Computed values

Q: What does PBEsol give for an ordered Ga0.4Al0.6P(100) slab in C2 (d_slab = 8.6 Å)?
A: The ionization potential is 5.21 eV.

Q: What does PBEsol give for FeCo4Pd3 in Pm?
A: The V/N is 12.3 A^3/atom.

Task: estimate the HSE12s result for a (11-20) slab of LaFe2Si (thickness t ≈ 8 Å (ordered-cell indices), Mn substitution at the outermost Fe sites).
Answer: electronic density of states near the Fermi level (within about 0.2 eV) 0.455 states/eV per atom, spin polarization near EF -29.64 % and highest spin moment of any atom 4.083 μB

Task: estimate the r2SCAN+D3(BJ)-ATM result for the neutral cesium vacancy (V_Cs) (next to 2 H) in Cs4TeHI in I4mm (periodic cell with 35 atoms).
Answer: total magnetization of the cell 1 μB and highest spin moment of any atom 0.174 μB

Q: What does HISS give for a SnS(100) slab in I4/m (d_slab = 5.5 Å)?
A: The calculated bandgap energy is 1.93 eV.
In the lab, bulk SnS (orthorhombic (GeS-type, Pnma)) shows a band gap of 1.16 eV (single crystal, 20 K, x-polarised optical absorption).

Task: estimate the rev-vdW-DF2 result for the (110) surface of HfZrAg in I4mm (9.0 Å film).
Answer: electronic density of states near the Fermi level (within about 0.2 eV) 1.200 states/eV per atom

Task: estimate the r²SCAN result for substitutional phosphorus on the selenium site (P_Se) in In3Se in R-3m (site fraction 1/7).
Answer: electronic density of states near the Fermi level (within about 0.4 eV) 0.361 states/eV per atom

Task: estimate the LDA result for neutral lithium at an interstitial site (Li_i) in ordered HfSe0.5Te1.5 in P-3m1 (periodic cell with 36 atoms).
Answer: calculated HOMO-LUMO energy gap ΔEHL 0.000 eV

Task: estimate the BLYP result for InAu3Sn in Pmmn.
Answer: calculated bandgap energy 0.00 eV

Q: What does HSEsol give for a CoWP2(11-20) slab in P6_3/mmc (d_slab = 8.2 Å)?
A: The calculated bandgap energy is 0.00 eV.

Q: What does PBEsol give for As substituting for Zn in Zn2SiO4 in I-42d (1 in 8)?
A: The total magnetization of the cell is 1 μB and the highest spin moment of any atom is 0.253 μB.

Task: estimate the HSE06 result for a substitutional boron impurity at the copper site (site 1 of 2) in Cu₃Nb₂O₈ in P1̄, no. 2 (1 in 6) (remark: not the ground state; doubtful).
Answer: calculated largest energy gap near the Fermi level 1.175 eV
In the lab, Cu3Nb2O8 (P-1) shows a band gap of 2.5 eV (film, 145 nm, 295 K, UV-vis absorption edge).

Q: What does HSE06 give for a NiAg2Cu4(11-20) slab in R3m (d_slab = 4.0 Å) (remark: doubtful: it includes the strain energy of another functional's geometry)?
A: The E_surf is 1.01 J m⁻².

Task: estimate the r²SCAN result for a neutral Se vacancy in K2Li2SeTe in P4mm (48-atom cell).
Answer: calculated largest energy gap near the Fermi level 1.998 eV and calculated HOMO-LUMO energy gap ΔEHL 1.219 eV

Task: estimate the PBEsol result for the (110) surface of WMo2Cr in P4mm (6.5 Å film).
Answer: WF 4.82 eV

Task: estimate the LDA result for the neutral tin vacancy (V_Sn) in Ba5Ga2Al3Sn in P-6m2 (periodic cell with 44 atoms) (remark: doubtful).
Answer: electronic density of states near the Fermi level (within about 0.4 eV) 0.434 states/eV per atom

Task: estimate the PBEsol result for a MgCu5(100) slab in C2/m (d_slab = 7.8 Å).
Answer: E_surf 1.84 J m⁻²

Q: What does PBEsol give for AuCu2InSn4 in P-3m1?
A: The electronic density of states near the Fermi level (within about 0.4 eV) is 0.412 states/eV per atom.

Task: estimate the AM05+SOC result for Fe2Co3PtNi2 in Cmmm.
Answer: calculated bandgap energy 0.00 eV

Task: estimate the MS0 result for Fr4TlBr5 in I4 (remark: doubtful: it includes the strain energy of another functional's geometry).
Answer: ΔHf -1.72 eV per atom

Task: estimate the PET-OMAD-S (machine-learned potential) result for Ba3Mg4La in P4/mmm.
Answer: G_VRH 10.61 GPa, isotropic Young's modulus in the Voigt–Reuss–Hill (VRH) scheme 27.04 GPa, elastic stiffness c11 24.23 GPa, elastic stiffness c12 17.37 GPa, elastic stiffness c13 16.40 GPa and elastic stiffness c33 31.39 GPa

Task: estimate the PBEsol result for substitutional germanium on the silicon site (Ge_Si) in MgScAu2Si2 in Amm2 (site fraction 1/8).
Answer: substitutional energy 0.13 eV

Q: What does r²SCAN give for neutral hydrogen at an interstitial site (H_i) in La2ScPdO6 in C2/m (periodic cell with 30 atoms)?
A: The maximum host-atom displacement is 0.545 Å.

Task: estimate the PBEsol result for TaP2 in P-1.
Answer: V/N 15.6 A^3/atom

Q: What does rSCAN give for a Cs2Sb2Al2O7(10-10) slab in P-3m1 (d_slab = 9.9 Å)?
A: The ionization potential is 3.79 eV.

Task: estimate the PBEsol result for the (10-10) surface of MnNi3Ga2 in P-3m1 (10.5 Å film).
Answer: WF 4.77 eV

Q: What does r2SCAN+rVV10 give for Pd substituting for Ca in Ca2Al2O5 in Ima2 (1 in 8)?
A: The substitutional energy is 7.26 eV.

Task: estimate the HSE06 result for substitutional zirconium on the lutetium site (Zr_Lu) (site 3 of 4) in Sr3Lu4O9 in R3 (site fraction 1/8).
Answer: calculated largest energy gap near the Fermi level 3.664 eV, calculated HOMO-LUMO energy gap ΔEHL 0.991 eV, total magnetization of the cell 1 μB and highest spin moment of any atom 0.059 μB

Task: estimate the HSE06+D3 result for AlGaS2F2 in Pm (remark: doubtful).
Answer: hole effective mass mh* harmonically averaged over directions 1.991 mₑ

Q: What does r2SCAN+SOC give for substitutional indium on the aluminum site (In_Al) in CaAuAl in P4/nmm (site fraction 1/8)?
A: The electronic density of states near the Fermi level (within about 0.4 eV) is 0.435 states/eV per atom.

Task: estimate the rVV10 result for an atomically thin sheet of Bi4Sb2S2Te7 in P1 (N = 2 layers).
Answer: cleavage energy 0.42 J m⁻²

Q: What does r2SCAN+rVV10 give for a (11-20) slab of TaTiSi2 (thickness ≈ 7 Å, indexed as {110} in the underlying cubic cell, Al substituted for the outermost Si)?
A: The WF is 3.77 eV.